We ran DFT-PBEsol on FePtNi2 in Pmma and found that its cell length a is 5.236 Å, its unit-cell parameter b is 3.543 Å, its cell parameter along the c axis is 5.161 Å, its density is 12.78 g/cm3, its mean nearest-neighbour (NN) spacing is 2.466 Å and its min. Pt–1NN distance is 2.581 Å.

When chalcopyrite lithium indium diselenide in I-42d is calculated with DFT-r2SCAN, the cell length a is 5.987 Å, the cell parameter along the c axis is 11.73 Å, the density is 4.417 g/cm3 and the mean nearest-neighbour (NN) spacing is 2.563 Å. In the lab, it shows a = 5.807, c = 11.81 Å (powder). In the lab, LiInSe2 (orthorhombic, Pna21) shows a density of 4.47 g/cm³.

When tetragonal Sr2ZrSnO6 in P4/m ((001) in-plane biaxial strain of -1%) is calculated with DFT-PBEsol, the cell length a is 5.644 Å, the cell parameter along the c axis is 4.172 Å, the density is 6.013 g/cm3, the mean nearest-neighbour (NN) spacing is 2.159 Å, the min. Sn–1NN distance is 2.033 Å and the largest Sn–ligand distance in the first coordination shell is 2.086 Å.

We ran DFT-PBE on monoclinic Ga4AlP5 in Cm ((001) in-plane biaxial strain of -1%) and found that its cell length a is 12.78 Å, its unit-cell parameter b is 3.855 Å, its cell parameter along the c axis is 9.541 Å, its density is 3.718 g/cm3, its mean nearest-neighbour (NN) spacing is 2.369 Å and its min. Ga–1NN distance is 2.369 Å.

When BiSbSeTe2 in Imm2 is calculated with DFT-PBE, the cell length a is 4.444 Å, the unit-cell parameter b is 6.288 Å, the cell parameter along the c axis is 22.48 Å, the density is 7.031 g/cm3, the mean nearest-neighbour (NN) spacing is 3.067 Å and the min. Sb–1NN distance is 2.930 Å.

We ran r²SCAN+D3(BJ) on monoclinic Hf2TiS6 in C2/m ((001) in-plane biaxial strain of -2%) and found that its cell length a is 18.08 Å, its unit-cell parameter b is 3.485 Å, its cell parameter along the c axis is 5.851 Å, its density is 5.380 g/cm3, its mean nearest-neighbour (NN) spacing is 2.459 Å and its min. Hf–1NN distance is 2.492 Å.

When monoclinic Y3AlO6 in Cm ((001) in-plane biaxial strain of +2.4%) is calculated with DFT-PBEsol, the cell length a is 13.52 Å, the unit-cell parameter b is 3.540 Å, the cell parameter along the c axis is 6.004 Å, the density is 4.516 g/cm3, the mean nearest-neighbour (NN) spacing is 2.021 Å and the min. Y–1NN distance is 2.091 Å.

We ran DFT-PBEsol on Co4GeSi3 in R3 and found that its cell length a is 6.271 Å, its cell parameter along the c axis is 7.732 Å, its density is 7.428 g/cm3, its mean nearest-neighbour (NN) spacing is 2.320 Å, its min. Co–1NN distance is 2.309 Å and its largest Co–ligand distance in the first coordination shell is 2.766 Å.

When monoclinic Ga2Al3P2As3 in Cm is calculated with DFT-PBEsol, the cell length a is 13.10 Å, the unit-cell parameter b is 3.949 Å, the cell parameter along the c axis is 9.676 Å, the density is 3.866 g/cm3, the mean nearest-neighbour (NN) spacing is 2.392 Å and the angle β between the conventional lattice vectors a and c is 119.5 °.

When cubic TlBi in Pm-3m is calculated with DFT-PBEsol, the cell length a is 3.893 Å, the density is 11.64 g/cm3, the mean nearest-neighbour (NN) spacing is 3.371 Å and the min. NN distance for Bi is 3.371 Å. Experimentally, TlBi (Pm-3m) has a = 3.98 Å (CsCl type).

We ran DFT-PBE on tetragonal Pb2TiSnO6 in P4/mmm (at p = 2.5 GPa) and found that its cell length a is 4.039 Å, its cell parameter along the c axis is 8.022 Å, its density is 8.590 g/cm3 and its mean nearest-neighbour (NN) spacing is 2.146 Å.

We ran DFT-PBEsol on K4AgAuSbAs in Cm and found that its cell length a is 7.879 Å, its unit-cell parameter b is 10.19 Å, its cell parameter along the c axis is 6.163 Å, its density is 4.416 g/cm3, its mean nearest-neighbour (NN) spacing is 2.981 Å and its angle β between the conventional lattice vectors a and c is 90.51 °.

When InGaN2 in P3m1 is calculated with DFT-PBE, the cell length a is 3.398 Å, the cell parameter along the c axis is 16.69 Å, the density is 6.345 g/cm3 and the mean nearest-neighbour (NN) spacing is 2.028 Å.

We ran DFT-PBE on cubic perovskite potassium zinc fluoride in Pm-3m and found that its cell length a is 4.132 Å, its density is 3.801 g/cm3 and its mean nearest-neighbour (NN) spacing is 2.237 Å. When it is measured, a = 4.06 Å (E2_1 (perovskite type)) and the density is 4.024 g/cm³ (cubic perovskite, 295 K, X-ray density).

We ran DFT-PBEsol on hexagonal TiMn2 in P63/mmc and found that its cell length a is 4.672 Å, its cell parameter along the c axis is 7.720 Å, its density is 7.179 g/cm3, its mean nearest-neighbour (NN) spacing is 2.440 Å, its min. Ti–1NN distance is 2.741 Å and its largest Ti–ligand distance in the first coordination shell is 2.888 Å. Experimentally, it has a = 4.832, c = 7.93 Å (C14).

We ran DFT-PBE on high-temperature tetragonal niobium oxyphosphate and found that its cell length a is 6.481 Å, its cell parameter along the c axis is 4.193 Å, its density is 3.845 g/cm3, its mean nearest-neighbour (NN) spacing is 1.603 Å, its min. O–1NN distance is 1.540 Å and its largest O–ligand distance in the first coordination shell is 1.760 Å.